First-principles data

Within EAM (force field), monoclinic AlAg3 (#15) is found to have a mean atomic volume of 16.8 Å3/atom.
Within PBEsol, orthorhombic RuVTiSi2 (#26) is found to have a mean atomic volume of 13.8 Å3/atom.
Within OFR2, TaIr2RuSi2 (I4mm) is found to have a mean atomic volume of 13.6 Å3/atom.
1T-PtS2 was studied in r2SCAN+D3(BJ), where its mean atomic volume equals 18.5 Å3/atom. Measurements on PtS2 (P-3m1) find a volume of 18.26 Å³/atom (diffraction).
B5N4P (I-4m2) was studied in PET-OMat-S (machine-learned potential), where its mean atomic volume equals 6.9 Å3/atom.
Ba3Sr3Ca (P63/m) was studied in PBEsol, where its mean atomic volume equals 52.7 Å3/atom.
Within r2SCAN+D4, Ga3AlN4 (R3m) is found to have a mean atomic volume of 11.0 Å3/atom.
triclinic Cd3Zn5Te8 (#1) was studied in PBEsol, where its mean atomic volume equals 35.6 Å3/atom.
Within LDA, orthorhombic PtSnO4 (#65) is found to have a mean atomic volume of 11.4 Å3/atom.
Within HSE06, tetragonal InCs2Br4Cl (#107) is found to have a mean atomic volume of 42.4 Å3/atom.
tetragonal Zn2AuCu5Y8 (#139) was studied in MACE-MPA-0 (machine-learned potential), where its mean atomic volume equals 22.0 Å3/atom.
Within r²SCAN, La2WN4 (Fddd) is found to have a mean atomic volume of 17.1 Å3/atom.
Within SevenNet-0 (machine-learned potential), rhombohedral Hf5Sc3N8 (#166) is found to have a mean atomic volume of 11.6 Å3/atom.
orthorhombic Co2V3Ta (#42) was studied in r²SCAN, where its mean atomic volume equals 13.2 Å3/atom.
tetragonal SrHF (#129) was studied in PBEsol, where its mean atomic volume equals 16.1 Å3/atom.
rhombohedral BiAu3Ca4 (#166) was studied in PET-OMat-S (machine-learned potential), where its mean atomic volume equals 26.0 Å3/atom.
Within r²SCAN, CaSnO3 (R-3) is found to have a mean atomic volume of 13.5 Å3/atom. In the lab, it shows a volume of 13.29 Å³/atom (diffraction).
Within PET-OMAD-S (machine-learned potential), Mg4NbRh5 (P4/mmm) is found to have a mean atomic volume of 14.9 Å3/atom.
Within PBEsol, orthorhombic AlCoTi (#63) is found to have a mean atomic volume of 13.3 Å3/atom.
Within SevenNet-0 (machine-learned potential), cubic Tl2PdF6 (#225) is found to have a mean atomic volume of 17.4 Å3/atom.
Within PBEsol, Cs2MgBrCl3 (Immm) is found to have a mean atomic volume of 32.1 Å3/atom.
Within r²SCAN, tetragonal BaNa2SiSe4 (#121) is found to have a mean atomic volume of 28.1 Å3/atom.
Within PBEsol, tetragonal Sc4YMg (#123) is found to have a mean atomic volume of 24.6 Å3/atom.
Within PBEsol, trirutile WNbLiO6 is found to have a mean atomic volume of 11.3 Å3/atom. Experiment gives it a volume of 11.29 Å³/atom (diffraction).